Calculated properties

According to r²SCAN, RhRuSc4 (space group #97) (at a pressure of 4 GPa) has a unit-cell parameter a of 6.288 Å, a unit cell dimension c of 5.819 Å, a mass density of 5.540 g/cm³, a mean nearest-neighbour distance of 2.735 Å and an average Rh-site bond length (10 nearest neighbors) of 2.770 Å.

At the LDA level, Pd4AuIn (space group C2/m) (-1.6% biaxial strain in the (001) plane) shows an electronic density of states near the Fermi level (within about 0.2 eV) of 0.447 states/eV per atom.

At the PET-OMAD-S+D3(BJ) (machine-learned potential) level, TlSrO6I (space group #149) (under uniaxial strain of -1% in the [1-100] direction) shows a strain energy of 0.431 meV per atom and a stress along the uniaxial loading direction (positive for tension) of -0.911 GPa.

According to v2-sregTM, VCrRbCl6 (space group #162) has a maximum atom-resolved spin moment of 3.251 Bohr magnetons.

At the r²SCAN level, Ni2FeTe4 (space group #12) ((100)-plane biaxial strain: +1%) shows an electronic density of states near the Fermi level (within about 0.2 eV) of 0.635 states/eV per atom, a spin polarisation in the vicinity of the Fermi level of -17.77 % and a maximum atom-resolved spin moment of 2.033 Bohr magnetons.

At the MS-PBEl level, MgCdY6Sn4 (space group P4/mmm) shows an electronic density of states near the Fermi level (within about 0.4 eV) of 0.734 states/eV per atom.

At the r²SCAN level, ZrTi5CrN7 (space group #160) shows a ΔHf of -1.75 eV per atom.

According to PBEsol, AgF2H (space group #166) ((0001)-plane biaxial strain: -1%) has a mean atomic volume of 13.7 A^3/atom.

According to PBEsol, AlGa4InSb6 (space group #25) has a mean atomic volume of 29.7 A^3/atom.

At the SCAN level, H2NiO2 (space group #12) shows a maximum atom-resolved spin moment of 1.697 Bohr magnetons. Experiment gives H2NiO2 (beta, brucite type, P-3m1) an ordered moment of 2 μB (powder, for Ni, neutron diffraction).

According to PBEsol, InZn2Rh3 (space group #123) has a calculated band gap Eg of 0.00 eV.

At the PBEsol level, Ta4FeP (space group P4/mcc) (-2.4% biaxial strain in the (001) plane) shows a R(589 nm) of 55.41 %, a real part of the complex refractive index at 589 nm of 4.327, a k at 589 nm of 3.231, a real part of the complex refractive index at 193 nm of 2.000 and a k at 193 nm of 2.429.

At the r²SCAN level, Fe12Mn3Ni (space group Pm-3m) shows a mass density of 7.556 g/cm³, a mean nearest-neighbour distance of 2.486 Å, a unit-cell parameter a of 5.813 Å and an average Mn-site bond length (8 nearest neighbors) of 2.539 Å.

At the HSE06 level, AgPd2Zn (space group #225) shows a calculated band gap Eg of 0.00 eV.

At the r²SCAN level, Ni8Fe3Mn (space group #69) shows a ΔHf of -0.11 eV per atom.

At the PBEsol level, ordered CuCo2Sn0.75Si0.25 (space group #166) shows a calculated band gap Eg of 0.00 eV.

According to r2SCAN-L, Mo2ZrS8 (space group #12) has an electronic density of states near the Fermi level (within about 0.4 eV) of 0.203 states/eV per atom.

According to HSE06+D3(BJ), C10H4Br2N4S4 (space group P21/c) (at 3 GPa) (remark: without LO-TO splitting) has a highest phonon wavenumber at q = 0 (without LO–TO splitting) of 3289 cm⁻¹.

At the PBEsol level, V3HfC3Si (space group #160) shows an electronic density of states near the Fermi level (within about 0.2 eV) of 0.660 states/eV per atom.

At the SevenNet-l3i5 (machine-learned potential) level, BaSrPt2O6 (space group P3m1) shows a lowest ω_opt(Γ) (< 0 if imaginary) of -72.93 cm⁻¹.

According to LDA, SnMgNa2S4 (space group #121) (remark: doubtful) has a mh* (harmonic average over directions) of 0.729 m_0.

At the PBEsol+D3(BJ) level, Cd4SSe3 (space group Pmm2) shows a me* of 0.06 m_0.

According to r²SCAN, CsGeSb (space group #186) has a mh* (harmonic average over directions) of 0.228 m_0, a polycrystalline shear modulus in the Voigt-Reuss-Hill approximation of 17.03 GPa, an aggregate Young's modulus Y (VRH) of 42.21 GPa, an elastic constant C11 of 50.07 GPa and an elastic constant C12 of 17.09 GPa.

At the PET-OMAD-S (machine-learned potential) level, ordered Hg0.2Mg0.8S0.4Te0.6 (space group #160) shows a polycrystalline shear modulus in the Voigt-Reuss-Hill approximation of 12.15 GPa, an aggregate Young's modulus Y (VRH) of 33.20 GPa, an elastic constant C11 of 61.10 GPa, an elastic constant C12 of 33.05 GPa, an elastic constant C13 of 29.51 GPa and an elastic constant C33 of 67.91 GPa.

According to r²SCAN, Ga2NbV2 (space group #127) has an elastic constant C33 of 256.2 GPa, an elastic constant C44 of 114.1 GPa, an isotropic Poisson ratio (VRH) of 0.301, a polycrystalline P-wave velocity of 6.094 km/s, a shear sound speed (polycrystalline) of 3.254 km/s and a θD from elastic constants of 439.9 K.

At the PET-OMAD-S (machine-learned potential) level, Ir5Rh3 (space group #119) shows a lowest ω_opt(Γ) (< 0 if imaginary) of 116.6 cm⁻¹.

According to HSE06, a 2D slab of SnZrSSe3 (uniaxial strain of -1% in the sheet plane, transverse to the shortest primitive vector) has an electron affinity χ of 5.92 eV.

According to WC, PtIrSr2O6 (space group #164) has an electronic density of states near the Fermi level (within about 0.2 eV) of 0.726 states/eV per atom.

At the PBEsol level, chalcopyrite MgSiP2 (space group I-42d) (+0.5% uniaxial strain along [100]) shows a mh* (harmonic average over directions) of 0.339 m_0, a median optical transition energy E_med of 4.375 eV, a strain energy of 0.108 meV per atom and a stress along the uniaxial loading direction (positive for tension) of 0.349 GPa.

According to r2SCAN+rVV10+SOC, C4H12F4O2Te2Ge2 (space group #2) (at a pressure of 4.5 GPa) has a mean atomic volume of 9.8 A^3/atom.

At the HSE06 level, a sheet of AmOBr (+0.75% biaxial strain in its plane) shows an ionization potential (IP) of 6.63 eV.

According to OFR2, Ir4ScMg (space group #216) (under uniaxial strain of +1% in the [111] direction) has an electronic density of states near the Fermi level (within about 0.2 eV) of 0.875 states/eV per atom.